| Formula | Symmetry | System | Theory | Result | lab value |
|---|---|---|---|---|---|
| magnesium cadmium zinc oxide (MgCdZn₂O₄) | Pm | - | DFT-PBEsol | lattice constant a 5.332 Å; lattice constant b 3.315 Å; lattice constant c 5.820 Å; density 5.351 g/cm³; mean distance to the nearest neighbour 1.988 Å; β of the conventional cell 90.44 ° | - |
| MnNi5 | P-62m | -1.5% biaxial strain in the (0001) plane | DFT-PBEsol | lattice constant a 4.220 Å; lattice constant c 4.061 Å; density 9.239 g/cm³; mean distance to the nearest neighbour 2.425 Å; shortest distance from Ni to its first shell of neighbours 2.414 Å; longest distance from Ni to its first shell of neighbours 2.485 Å | - |
| hafnium nitride (Hf₄N) | Cmce | at 2.5 GPa | DFT-r2SCAN | lattice constant a 6.339 Å; lattice constant b 11.17 Å; lattice constant c 5.111 Å; density 13.36 g/cm³; mean distance to the nearest neighbour 2.209 Å; shortest distance from N to its first shell of neighbours 2.203 Å | - |
| silver zinc gallium oxide (AgZn₂GaO₄) | Fmm2 | - | DFT-r2SCAN | lattice constant a 6.856 Å; lattice constant b 6.860 Å; lattice constant c 8.610 Å; density 6.107 g/cm³; mean distance to the nearest neighbour 1.947 Å | - |
| spinel MgTi₂O₄ | - | -2.4% biaxial strain in the (111) plane | DFT-r2SCAN | lattice constant a 8.399 Å; density 4.133 g/cm³; mean distance to the nearest neighbour 1.960 Å; shortest distance from Ti to its first shell of neighbours 2.032 Å; longest distance from Ti to its first shell of neighbours 2.040 Å; strain normal to the (111) plane 2.478 % | unstrained MgTi2O4 (spinel, Fd-3m): a = 8.474 Å (normal spinel), density 4.05 g/cm³ (pycnometry) |
| palladium nickel silicide (PdNi₇Si₈) | Cm | - | DFT-r2SCAN | lattice constant a 11.31 Å; lattice constant b 6.663 Å; lattice constant c 5.216 Å; density 6.269 g/cm³; mean distance to the nearest neighbour 2.281 Å; β of the conventional cell 90.12 ° | - |
| Cu1 Ge4 Se3 Te2 | I4mm | at 2 GPa | DFT-r2SCAN | lattice constant a 3.961 Å; lattice constant c 28.48 Å; density 6.290 g/cm³; mean distance to the nearest neighbour 2.595 Å; shortest distance from Cu to its first shell of neighbours 2.630 Å; longest distance from Cu to its first shell of neighbours 2.802 Å | - |
| C₂₆H₁₈Se₂ | P-1 | at 0.5 GPa | r2SCAN+D3(BJ) | lattice constant a 9.778 Å; lattice constant b 10.20 Å; lattice constant c 10.88 Å; density 1.766 g/cm³; mean distance to the nearest neighbour 1.171 Å; shortest distance from Se to its first shell of neighbours 1.911 Å | C26H18Se2 (P-1): a = 10.598, b = 11.575, c = 9.947 Å (single crystal, 292.2 K, single-crystal X-ray diffraction, on the paper's own axes) |